Computed values

formula; symmetry; case; experiment; functional; lattice thermal conductivity along c at 300 K by the Boltzmann equation in r2SCAN [W/(m K)]
CdBe₄Te₅; I4̄m2; temperature: 300; -; r2SCAN+rVV10; 5.25
MgCdZnAs₂; I4₁/acd; temperature: 300; -; r2SCAN+rVV10; 1.00
cubic potassium tantalate; -; temperature: 300; thermal conductivity = 13.4 W/(m K) (300 K, 3-omega); r2SCAN meta-GGA; 10.51
RbBeP; P6₃/mmc; temperature: 300; -; r2SCAN+rVV10; 5.19